We ran r²SCAN on Sr2SnWO6 [P-62c] and found that its largest atomic moment is 0.38 μB, its magnetisation is 0.00 T and its lead of parallel spins over the best other order is -6 meV per magnetic atom.
When SrReO3 [Cmc21] is calculated with r²SCAN, the largest atomic moment is 1.17 μB and the magnetisation is 0.00 T.
When Ni(NH2SO3)2·4H2O [P-1] is calculated with r2SCAN+rVV10 (remark: the magnetic order is undecided), the largest atomic moment is 1.68 μB and the magnetisation is 0.10 T.
We ran r²SCAN on MnTiN2 [P2/c] and found that its largest atomic moment is 3.91 μB, its magnetisation is 0.00 T, its size of the spin polarisation at Fermi level is 0.00 % and its lead of parallel spins over the best other order is -69 meV per magnetic atom.
When MnAs [Fm-3m] is calculated with r²SCAN, the largest atomic moment is 3.99 μB, the magnetisation is 1.30 T, the size of the spin polarisation at Fermi level is 64 % and the lead of parallel spins over the best other order is 40 meV per magnetic atom. When MnAs (NiAs type, P63/mmc) is measured, the ordered moment is 3.5 μB (powder, for Mn, 130 K, magnetic form factor extrapolated to zero scattering vector, neutron diffraction). When MnAs (hexagonal, P63/mmc) is measured, the saturation magnetisation is 0.842 T.
When CuSc2O4 [C2/c] is calculated with r2SCAN+rVV10, the largest atomic moment is 0.62 μB, the magnetisation is 0.00 T and the lead of parallel spins over the best other order is -5 meV per magnetic atom.
When Nb2Mn4Si5 [Ibam] is calculated with GGA-PBEsol, the largest atomic moment is 1.48 μB, the magnetisation is 0.00 T, the size of the spin polarisation at Fermi level is 0.00 % and the lead of parallel spins over the best other order is -11 meV per magnetic atom.
We ran r²SCAN on Ti5VCrSb [Pmm2] and found that its largest atomic moment is 3.08 μB, its magnetisation is 0.00 T and its size of the spin polarisation at Fermi level is 0.00 %.
When LiNbO3-type FeGaO3 is calculated with r2SCAN+U, the largest atomic moment is 3.93 μB, the magnetisation is 0.00 T and the lead of parallel spins over the best other order is -148.2 meV per magnetic atom. In the lab, FeGaO3 (Pna21) shows an ordered moment of 3.9 μB (for Fe, Fe1 site). In the lab, FeGaO3 (orthorhombic Pc2_1n, Pna21) shows a saturation moment per atom of 0.09 μB (ceramic, 5 K, vibrating sample magnetometry).
When NbMo2O6 [Pc] is calculated with r2SCAN+U, the largest atomic moment is 1.67 μB, the magnetisation is 0.00 T and the lead of parallel spins over the best other order is -6 meV per magnetic atom.
We ran r²SCAN on CrS [P42/mmc] and found that its largest atomic moment is 3.31 μB, its magnetisation is 0.00 T and its lead of parallel spins over the best other order is -28 meV per magnetic atom. In the lab, CrS (monoclinic, C2/c) shows an ordered moment of 3.4 μB (for Cr, neutron diffraction).
When InAlNbTe5 [R3m] is calculated with r2SCAN+rVV10 (remark: the magnetic order is undecided), the largest atomic moment is 0.90 μB, the magnetisation is 0.05 T, the size of the spin polarisation at Fermi level is 47 % and the lead of parallel spins over the best other order is 0.0 meV per magnetic atom.